{"formula": "WMoSiN", "sg": "Pmm2, No. 25", "xc": "r²SCAN", "lattice constant a [angstrom]": 2.782, "b [angstrom]": 2.976, "unit-cell edge length c [angstrom]": 6.169, "ρ_calc [g/cm³]": 10.46, "average nearest-neighbor distance [angstrom]": 2.265}
{"formula": "Lu2Si2O7", "sg": "C2/m", "case": "+1.5% biaxial strain in the (100) plane", "xc": "r²SCAN", "lattice constant a [angstrom]": 6.693, "b [angstrom]": 8.963, "unit-cell edge length c [angstrom]": 4.798, "ρ_calc [g/cm³]": 6.131, "average nearest-neighbor distance [angstrom]": 1.738, "minimum distance from Si to its nearest neighbors [angstrom]": 1.626, "measured": "Lu2Si2O7 (C2/m): a = 6.762, b = 8.835, c = 4.711 Å (293 K, X-ray diffraction, on the paper's own axes); unstrained Lu2Si2O7 (thortveitite type, monoclinic, C2/m): density = 6.23 g/cm³"}
{"formula": "In8SnPb", "sg": "C2/m, No. 12", "xc": "r²SCAN", "lattice constant a [angstrom]": 28.22, "b [angstrom]": 3.482, "unit-cell edge length c [angstrom]": 5.612, "ρ_calc [g/cm³]": 7.639, "average nearest-neighbor distance [angstrom]": 3.249, "β (conventional cell) [°]": 101.2}
{"formula": "In2Al2As3Sb", "sg": "R3m", "xc": "r²SCAN", "lattice constant a [angstrom]": 4.238, "unit-cell edge length c [angstrom]": 41.84, "ρ_calc [g/cm³]": 4.824, "average nearest-neighbor distance [angstrom]": 2.546}
{"formula": "ordered Ga0.8Al0.2Sb", "sg": "I-4, No. 82", "xc": "HSE06", "lattice constant a [angstrom]": 9.717, "unit-cell edge length c [angstrom]": 6.146, "ρ_calc [g/cm³]": 5.235, "average nearest-neighbor distance [angstrom]": 2.660}
{"formula": "Zr2PdSb3", "sg": "P-4m2", "xc": "r²SCAN", "lattice constant a [angstrom]": 3.955, "unit-cell edge length c [angstrom]": 8.649, "ρ_calc [g/cm³]": 8.031, "average nearest-neighbor distance [angstrom]": 2.914}
{"formula": "discandium carbide (Sc2C)", "sg": "R-3m, No. 166", "xc": "r²SCAN", "lattice constant a [angstrom]": 3.335, "unit-cell edge length c [angstrom]": 16.56, "ρ_calc [g/cm³]": 3.183, "average nearest-neighbor distance [angstrom]": 2.285, "mean bond length at the Sc site for 3-fold coordination [angstrom]": 2.285, "measured": "a = 3.337, c = 16.346 Å (295 K, powder X-ray diffraction)"}
{"formula": "Nb4Mo", "sg": "I4/m, No. 87", "case": "(001) in-plane biaxial strain of -1%", "xc": "r²SCAN", "lattice constant a [angstrom]": 7.272, "unit-cell edge length c [angstrom]": 3.277, "ρ_calc [g/cm³]": 8.960, "average nearest-neighbor distance [angstrom]": 2.782, "minimum distance from Nb to its nearest neighbors [angstrom]": 2.782, "maximum distance from Nb to its first-shell neighbors [angstrom]": 3.307}
{"formula": "LaY3Sb2Se2", "sg": "Pm, No. 6", "case": "(100) in-plane biaxial strain of -0.5%", "xc": "r²SCAN", "lattice constant a [angstrom]": 7.448, "b [angstrom]": 4.288, "unit-cell edge length c [angstrom]": 7.429, "ρ_calc [g/cm³]": 5.987, "average nearest-neighbor distance [angstrom]": 2.983, "minimum distance from Sb to its nearest neighbors [angstrom]": 3.026}
{"formula": "Y3MoO6", "sg": "R-3", "xc": "PBEsol", "lattice constant a [angstrom]": 9.429, "unit-cell edge length c [angstrom]": 10.78, "ρ_calc [g/cm³]": 5.506, "average nearest-neighbor distance [angstrom]": 2.147}
{"formula": "RuIrGeSi", "sg": "Cmmm, No. 65", "xc": "r²SCAN", "lattice constant a [angstrom]": 5.792, "b [angstrom]": 12.78, "unit-cell edge length c [angstrom]": 2.921, "ρ_calc [g/cm³]": 12.10, "average nearest-neighbor distance [angstrom]": 2.537}
{"formula": "TiPdNiGa", "sg": "F-43m, No. 216", "xc": "r²SCAN", "lattice constant a [angstrom]": 6.042, "ρ_calc [g/cm³]": 8.514, "average nearest-neighbor distance [angstrom]": 2.616}
{"formula": "Sr2HfS4", "sg": "Pbam, No. 55", "case": "uniaxial strain ε = +1% along [010]", "xc": "r²SCAN", "lattice constant a [angstrom]": 7.311, "b [angstrom]": 12.06, "unit-cell edge length c [angstrom]": 3.982, "ρ_calc [g/cm³]": 4.559, "average nearest-neighbor distance [angstrom]": 2.661, "minimum distance from S to its nearest neighbors [angstrom]": 2.511}
{"formula": "B4N3P", "sg": "Cm, No. 8", "case": "(001) in-plane biaxial strain of -1.5%", "xc": "r²SCAN", "lattice constant a [angstrom]": 8.954, "b [angstrom]": 2.688, "unit-cell edge length c [angstrom]": 4.802, "ρ_calc [g/cm³]": 3.391, "average nearest-neighbor distance [angstrom]": 1.608, "minimum distance from N to its nearest neighbors [angstrom]": 1.552}
{"formula": "Cu2CrS4", "sg": "P-42m", "xc": "r2SCAN+rVV10", "lattice constant a [angstrom]": 5.207, "unit-cell edge length c [angstrom]": 5.124, "ρ_calc [g/cm³]": 3.673, "average nearest-neighbor distance [angstrom]": 2.160, "minimum distance from Cr to its nearest neighbors [angstrom]": 2.125, "maximum distance from Cr to its first-shell neighbors [angstrom]": 2.125}
{"formula": "D019 Mn3Ge", "case": "(0001) in-plane biaxial strain of +2.4%", "xc": "r²SCAN", "lattice constant a [angstrom]": 5.584, "unit-cell edge length c [angstrom]": 4.360, "ρ_calc [g/cm³]": 6.699, "average nearest-neighbor distance [angstrom]": 2.699, "minimum distance from Mn to its nearest neighbors [angstrom]": 2.699, "maximum distance from Mn to its first-shell neighbors [angstrom]": 2.827, "measured": "unstrained Mn3Ge (hexagonal DO19, P63/mmc): a = 5.36, c = 4.32 Å"}
{"formula": "ScGaAl2N4", "sg": "Cmmm", "case": "-0.75% uniaxial strain along [100]", "xc": "HSE06", "lattice constant a [angstrom]": 5.894, "b [angstrom]": 8.430, "unit-cell edge length c [angstrom]": 2.991, "ρ_calc [g/cm³]": 5.021, "average nearest-neighbor distance [angstrom]": 2.083, "minimum distance from Al to its nearest neighbors [angstrom]": 2.100}
{"formula": "HfNb2Si2C5", "sg": "R3m, No. 160", "xc": "r²SCAN", "lattice constant a [angstrom]": 3.289, "unit-cell edge length c [angstrom]": 41.70, "ρ_calc [g/cm³]": 6.128, "average nearest-neighbor distance [angstrom]": 1.976}
{"formula": "BaSrAg4Ge2Si2", "sg": "Amm2, No. 38", "xc": "r²SCAN", "lattice constant a [angstrom]": 6.373, "b [angstrom]": 6.388, "unit-cell edge length c [angstrom]": 10.62, "ρ_calc [g/cm³]": 6.591, "average nearest-neighbor distance [angstrom]": 2.693, "minimum distance from Ba to its nearest neighbors [angstrom]": 3.387}
{"formula": "CsRbLi4Sb2", "sg": "Pmm2, No. 25", "xc": "HSE06", "lattice constant a [angstrom]": 4.787, "b [angstrom]": 7.459, "unit-cell edge length c [angstrom]": 6.895, "ρ_calc [g/cm³]": 3.303, "average nearest-neighbor distance [angstrom]": 2.990, "mean bond length at the Sb site for 6-fold coordination [angstrom]": 2.800}
{"formula": "ordered Sn0.5Si0.5O2", "sg": "C2221, No. 20", "xc": "r²SCAN", "lattice constant a [angstrom]": 7.208, "b [angstrom]": 7.220, "unit-cell edge length c [angstrom]": 7.416, "ρ_calc [g/cm³]": 3.628, "average nearest-neighbor distance [angstrom]": 1.679}
{"formula": "ZrPt2Ni", "sg": "P4/mmm, No. 123", "xc": "r²SCAN", "lattice constant a [angstrom]": 3.952, "unit-cell edge length c [angstrom]": 3.899, "ρ_calc [g/cm³]": 14.72, "average nearest-neighbor distance [angstrom]": 2.776, "mean bond length at the Zr site for 12-fold coordination [angstrom]": 2.782}
{"formula": "Y2IrSi", "sg": "Amm2, No. 38", "case": "uniaxial strain ε = +2% along [001]", "xc": "r²SCAN", "lattice constant a [angstrom]": 3.878, "b [angstrom]": 4.207, "unit-cell edge length c [angstrom]": 10.85, "ρ_calc [g/cm³]": 7.466, "average nearest-neighbor distance [angstrom]": 2.713, "minimum distance from Ir to its nearest neighbors [angstrom]": 2.463}
{"formula": "YScIn2N4", "sg": "C2/m, No. 12", "case": "(001) in-plane biaxial strain of -2.4%", "xc": "r²SCAN", "lattice constant a [angstrom]": 10.51, "b [angstrom]": 3.256, "unit-cell edge length c [angstrom]": 5.896, "ρ_calc [g/cm³]": 6.993, "average nearest-neighbor distance [angstrom]": 2.259, "minimum distance from In to its nearest neighbors [angstrom]": 2.252}